First-principles data

Sc$_3$AuGa$_2$ in P4/mmm, #123 was studied in optB88-vdW, where its density of electronic states g(E) within roughly 0.2 eV on either side of the Fermi level equals 0.768 states/eV per atom.

Within r2SCAN+D4+SOC, Ba$_2$Ca$_2$BiTe$_2$Br in I4/mmm, #139 is found to have a mean atomic volume of 38.4 Å^3/atom.

CdCo$_3$O$_4$ in P$\bar{4}$m2, #115 was studied in TPSS (remark: not the ground state), where its density of electronic states g(E) within roughly 0.2 eV on either side of the Fermi level equals 0.344 states/eV per atom, its degree of spin polarisation around E$_F$ equals -16.59 % and its maximum local spin moment equals 2.519 μB.

Mg3Sc4Al in P4/mmm was studied in DFT-HSE06, where its mean atomic volume equals 22.2 Å^3/atom.

Rb$_2$HgO$_2$ in I4/mmm, #139 (under biaxial strain of -3% in the (110) plane) was studied in GLLB-SC, where its theoretical VBM–CBM gap equals 4.65 eV.

Within DFT-PBEsol, W$_2$Cu in Fmmm, #69 is found to have a ΔE$_f$ of 0.27 eV atom⁻¹.

LaEr$_2$Al in P4/mmm, #123 was studied in DFT-r2SCAN (remark: doubtful), where its density of electronic states g(E) within roughly 0.2 eV on either side of the Fermi level equals 1.577 states/eV per atom.

SrCu2O3 in Cmmm was studied in DFT-HSE06, where its mean atomic volume equals 13.3 Å^3/atom.

Within DFT-PBEsol, Fr2TlInCl6 in Fm-3m is found to have an incompressibility of 22 GPa.

Within rev-vdW-DF2, AlGeSe in R-3m (on the lattice of AlGeTe) is found to have a mean distance to the closest neighbouring atom of 2.504 Å and a ⟨d$_{NN}$⟩ (Se site, 3-fold coordination) of 2.560 Å.

Within DFT-PBEsol, RuPt3 in Pmmm (on the lattice of RuIr3) is found to have a density of electronic states g(E) within roughly 0.2 eV on either side of the Fermi level of 1.202 states/eV per atom.

Within DFT-r2SCAN, AlW$_2$C$_2$ in Immm, #71 is found to have a mean atomic volume of 11.5 Å^3/atom.

BeZn2O3 in Imm2 was studied in DFT-PBEsol, where its a-axis lattice constant equals 2.982 Å, its lattice parameter b equals 9.104 Å, its c lattice constant equals 4.372 Å, its density equals 5.254 g cm⁻³ and its mean distance to the closest neighbouring atom equals 1.758 Å.

Cs$_5$CuO$_2$Te in P4/mmm, #123 (at a pressure of 1 GPa) was studied in DFT-r2SCAN, where its minimum optical phonon frequency ω$_{min}$ at the Γ point (imaginary modes negative) equals 34.65 cm-1.

LaRu$_2$P$_2$ in Fmmm, #69 was studied in r2SCAN+SOC, where its density of electronic states g(E) within roughly 0.4 eV on either side of the Fermi level equals 0.481 states/eV per atom.

the indium gallium aluminum nitride InGaAl₄N₆ in P3m1, No. 156 was studied in DFT-PBEsol, where its ΔE$_f$ equals -1.02 eV atom⁻¹.

Cd$_4$Zn$_2$Se$_5$Te in P3m1, #156 (at a pressure of 0.5 GPa) was studied in r2SCAN+rVV10, where its mean atomic volume equals 27.1 Å^3/atom.

NaBO$_2$ in Cmc2$_1$, #36 (-1.5% [010] uniaxial strain) was studied in vdW-DF3-opt2, where its mean atomic volume equals 13.0 Å^3/atom. Measurements on unstrained NaBO2 (R-3c) find a volume of 11.08 Å³/atom (diffraction).

B2 LaZn was studied in DFT-r2SCAN, where its density equals 6.416 g cm⁻³, its mean distance to the closest neighbouring atom equals 3.250 Å, its a-axis lattice constant equals 3.753 Å and its ⟨d$_{NN}$⟩ (La site, 8-fold coordination) equals 3.250 Å. Measurements on LaZn (Pm-3m) find a = 3.75 Å (B2 (CsCl type)).

Ni$_3$In in P6$_3$/mmc, #194 (-0.8% [1$\bar{1}$00] uniaxial strain) was studied in DFT-r2SCAN, where its mean ε$_{trans}$ equals 0.262 %.

Cd$_2$ZrO$_4$ in Imma, #74 was studied in DFT (LDA), where its mean atomic volume equals 13.8 Å^3/atom.

K$_7$TaO$_6$ in R3, #146 was studied in DFT-HSE06, where its theoretical VBM–CBM gap equals 3.53 eV.

Li2HfCl6 in R-3 was studied in HSE06+D3 (remark: without LO-TO splitting), where its highest phonon wavenumber at q = 0 (without LO–TO splitting) equals 334 cm-1.

α-Zr in P63/mmc was studied in DFT-r2SCAN, where its resistivity ρ at 300 K equals 42.0 micro-ohm cm. As measured, it has a resistivity of 41 μΩ cm (α, 293 K).

Ti$_3$TaSi$_2$ in Cmmm, #65 was studied in DFT-PBEsol, where its mean atomic volume equals 15.1 Å^3/atom.

Ta3NbN2 in P3m1 was studied in DFT-PBEsol, where its mean atomic volume equals 13.3 Å^3/atom.

Cd$_4$Se$_2$STe in Pm, #6 was studied in PET-OMat-S+D3(BJ) (machine-learned potential), where its incompressibility equals 48 GPa.

LiAgGa$_2$Se$_4$ in I$\bar{4}$, #82 was studied in DFT-HSE06, where its theoretical VBM–CBM gap equals 2.32 eV. When Li0.5Ag0.5GaSe2 (alloy, I-42d) is measured, the band gap is 2.2 eV.

Cl3F in Cmc21 was studied in HSE06+D3, where its theoretical VBM–CBM gap equals 4.41 eV.

ScSb$_3$SeTe$_5$ in R3m, #160 was studied in vdW-DF2, where its hole effective mass (harmonic mean over directions) equals 0.446 mₑ.

ZrSSe in P3m1 (+3% biaxial strain in the (0001) plane, other dimensions held) was studied in r2SCAN+D3(BJ), where its strain energy E$_s$ equals 19.61 meV/atom and its ⟨σ$_∥$⟩ (tension positive) equals 4.165 GPa.

GeSn2S3Se3 in R3 was studied in r2SCAN+D3(BJ), where its mean atomic volume equals 23.5 Å^3/atom.